Ag2PdSn [Pmmn] by DFT-PBE -> calculated band gap 0.0 eV
Cd2HfSnO6 [P4/m], on the lattice of Pb2HfSnO6 by mBJ -> calculated band gap 2.6 eV
4H-silicon carbide, initial structure: P63mc by PBE0@PBE -> calculated band gap 3.8 eV [measured: band gap = 3.2 eV (4H, indirect)]
Cd2SSe [P-4m2, #115], sheared by +3.6% between the [100] and [001] axes by LDA (VWN) -> calculated band gap 0.5 eV
FePdSi4 [R-3m], -2.25% biaxial strain in the (0001) plane by r2SCAN+rVV10 -> calculated band gap 0.0 eV
PtWTe4, 2D form by DFT-PBE -> calculated band gap 0.0 eV
ellisite (Tl3AsS3) [R3m, #160], 2 GPa by HSE06@PBE -> calculated band gap 1.3 eV
InMn2AgTe4 [I-42m, #121] by DFT-PBEsol -> calculated band gap 1.0 eV
SnHfMg4Si2N8 [P1, #1] by HSEsol -> calculated band gap 3.6 eV
Co3Nb3GeSi2 [P-6, #174] by DFT (LDA) -> calculated band gap 0.0 eV
SnZn2GeO6 [R3, #146] by DFT-PBEsol -> calculated band gap 1.4 eV
wurtzite GaP [P63mc] by GW (G0W0 from PBE) -> calculated band gap 2.1 eV [measured: GaP (wurtzite, P63mc): band gap = 2.13 eV (nanostructure, 4 K)]
WTe2, sheet, -0.75% biaxial strain in its plane by HSE06@PBE (remark: doubtful: the step to a band edge, which was taken from another method's bands, may not hold here) -> calculated band gap 1.7 eV
Ni2STe [Cm, #8] by DFT-PBEsol -> calculated band gap 0.0 eV
MgCaNH [I-4m2, #119] by DFT-r2SCAN -> calculated band gap 1.8 eV
CdCuNiTi [P4mm, #99], constrained to the TiNiCuZn lattice by AM05 -> calculated band gap 0.0 eV
AlGa3AsP2Sb [Pmm2, #25] by DFT (LDA) -> calculated band gap 0.4 eV
YScGaN3 [P3m1] by DFT-PBE -> calculated band gap 0.8 eV
chalcopyrite MgSiN2 [I-42d] by DFT (LDA) -> calculated band gap 3.3 eV [measured: MgSiN2 (Pna21): band gap = 5.6 eV (X-ray emission and absorption)]
GeSSe [P2/m] by r2SCAN+rVV10 -> calculated band gap 0.2 eV
Rb2SnI6 [Fm-3m] by DFT-r2SCAN -> calculated band gap 0.4 eV
half-Heusler LaPtBi [F-43m] by rSCAN -> calculated band gap 0.0 eV
Hf2PbSrO6 [Pmm2, #25], (001) plane strained biaxially by +3%, remaining dimensions unchanged by DFT (LDA) -> calculated band gap 2.9 eV
Al3InAs4 [Amm2, #38] by HSE06@PBE -> calculated band gap 1.9 eV